Ge7Se6Te [C2/m], at 1.5 GPa; LDA; mean atomic volume 21.2 A^3/atom
CoNi2Si6 [P-3m1]; PBEsol; mean atomic volume 12.7 A^3/atom
titania [P3_221], (11-20) in-plane biaxial strain of +1.2%; PET-OMAD-S (machine-learned potential); mean atomic volume 19.8 A^3/atom [experiment: unstrained TiO2 (P42/mnm): volume 10.39 Å³/atom (diffraction)]
In4Ga4SSe7 [Pm], +2.4% [010] uniaxial strain; r2SCAN+D3(BJ); mean atomic volume 26.9 A^3/atom
WMoN2 [P-3m1], at a pressure of 16 GPa; PET-OMAD-S (machine-learned potential); mean atomic volume 9.5 A^3/atom
BiNbC2 [R3m]; LDA; mean atomic volume 18.2 A^3/atom
Ta2WMoP4 [P3m1]; PET-OMat-S (machine-learned potential); mean atomic volume 15.2 A^3/atom
PtSn4 [Ccce]; MACE-MPA-0 (machine-learned potential); mean atomic volume 24.5 A^3/atom [experiment: volume 23.39 Å³/atom (diffraction)]